At the r2SCAN level, RuSb2O6 (space group P4_2/mnm) shows a volume of 12 Å³ per atom.
According to r2SCAN+U, melilite-type Ba2MnSi2O7 has a volume of 16 Å³ per atom.
At the r2SCAN level, Nb4NiSi (space group P4/mcc) shows a volume of 16 Å³ per atom.
According to r2SCAN, Ca3MgH2 (space group Cmcm) has a volume of 24 Å³ per atom.
At the r2SCAN level, alpha-ZrSi shows a volume of 18 Å³ per atom. When it is measured, the volume is 17.41 Å³/atom (diffraction).
According to r2SCAN, Cu2O (space group Pn-3m) has a volume of 13 Å³ per atom. As measured, it has a volume of 12.97 Å³/atom (diffraction).
According to r2SCAN+rVV10, NaBiGeTe3 (space group P3m1) has a volume of 30 Å³ per atom.
According to r2SCAN, ordered Mg0.5Zn0.5Ga (space group Pnma) has a volume of 17 Å³ per atom.
At the r2SCAN+rVV10 level, ordered ZnSnAs1.5P0.5 (space group C2) shows a volume of 24 Å³ per atom.
At the r2SCAN level, Y2Cu2In (space group P4/mbm) shows a volume of 21 Å³ per atom.
At the r2SCAN+U level, double perovskite Gd2ZnTiO6 shows a volume of 12 Å³ per atom.
According to r2SCAN, RbSc(SeO3)2 (space group R-3m) has a volume of 17 Å³ per atom. In experiments on RbSc(SeO3)2 (P63mc), the volume is 16.57 Å³/atom (298 K, diffraction).